First-principles data

alpha-AgGaO2 (space group R-3m), +1.5% [1-100] uniaxial strain / PBEsol / volume 12.0 Å³ per atom [measured: unstrained AgGaO2 (Pna21): volume 13.59 Å³/atom (293 K, diffraction)]
TaW3 (space group Immm), +1% biaxial strain in the (001) plane / mBEEF / volume 16.0 Å³ per atom
Cu2InAlSSe3 (space group P1) / r2SCAN / volume 22.2 Å³ per atom
MnRhPtSn (space group F-43m) / HSE06 / volume 16.0 Å³ per atom
Al5P3Se3 (space group Pmm2) / PBEsol / volume 22.2 Å³ per atom
Ca2N2F (space group C2/c) / r2SCAN / volume 14.8 Å³ per atom
Cu2ThBr6 (space group P-31m) / BEEF-vdW / volume 30.9 Å³ per atom
MoCu2Al (space group P4mm) / MACE-MPA-0 (machine-learned potential) / volume 13.4 Å³ per atom
Hf2PbSiO8 (space group Cmm2) / BEEF-vdW / volume 11.9 Å³ per atom
1T-HfSe2 (space group P-3m1), biaxially strained by -0.75% in the (0001) plane / LDA / volume 22.9 Å³ per atom
LaY2NC2 (space group P-3m1), biaxially strained by +2% in the (0001) plane / r2SCAN+SOC / volume 17.5 Å³ per atom
K2Na2SnO4 (space group C2/m) / rVV10 / volume 16.4 Å³ per atom
Pd7Cd (space group Fm-3m), -1.2% [110] uniaxial strain / r2SCAN / volume 15.3 Å³ per atom
NbNi3 (space group Pmmn), biaxially strained by -1.6% in the (010) plane / PET-OMat-S (machine-learned potential) / volume 12.1 Å³ per atom [measured: unstrained NbNi3 (Pmmn): volume 12.32 Å³/atom (diffraction)]
LiYPdGe (space group F-43m) / PET-OMat-S (machine-learned potential) / volume 17.4 Å³ per atom
NiCu3 (space group I4/mmm) / MS-B86bl / volume 11.1 Å³ per atom